First-principles data

At the hybrid DFT (HSE06) level, MnGa2Sn6 (P-62m) (remark: not the ground state) shows an energy of formation of 0.1 eV/atom.
At the WC level, t-lanthanum niobate (+1.6% biaxial (001) strain at constant perpendicular cell length) shows an energy relative to the unstrained cell of 6.784 meV/atom and a mean in-plane stress, positive in tension of 4.703 GPa.
According to hybrid DFT (HSE06), ZnHg4S5 (#119) (+1% [100] uniaxial strain) has a calculated band gap of 0.7 eV.
According to hybrid DFT (HSE06), Ga5As4Sb (#119) (lattice fixed to that of In5As4Sb) has a calculated band gap of 0.0 eV.
According to DFT (PBEsol), RhAlF6 (#148) has a volume of 11 Å³/atom.
According to vdW-DF3-opt2, Mg4HgZnO6 (P-3m1) has a mean electron mass of 0.40 m_e.
At the DFT-LDA level, delafossite LaCuO2 (R-3m) shows a volume of 17 Å³/atom. When it is measured, the volume is 18.10 Å³/atom (diffraction).
According to DFT (r2SCAN), OsSbS (#14) has a calculated smallest direct gap of 1.465 eV. Experiment gives it a band gap of 1.2 eV (powder, 300 K, handbook value).
At the BEEF-vdW level, GaAlIn2Te4 (#1) shows a hole mass (harmonic mean over directions) of 0.531 m_e.
At the hybrid DFT (HSE06) level, Pd5Mn (#189) ([1-100]–[11-20] shear strain: +6.75%) (remark: not the ground state) shows a density of states within about 0.2 eV of the Fermi level of 0.510 states/eV per atom, a spin polarisation near the Fermi level of -58.56 %, a largest spin moment on one atom of 4.472 μB, an energy relative to the unstrained cell of 10.96 meV/atom and a shear stress of 3.360 GPa.
At the hybrid DFT (HSE06) level, AuPtMg2Sb2 (#115) shows a calculated band gap of 0.0 eV.
At the DFT (r2SCAN) level, Ag2RhTi (#139) shows a density of 9.726 g/cm³, a mean distance to the nearest neighbour of 2.649 Å, a lattice constant a of 3.747 Å, a lattice constant c of 8.914 Å and a mean distance from the Ag site to its 12 nearest neighbours of 2.824 Å.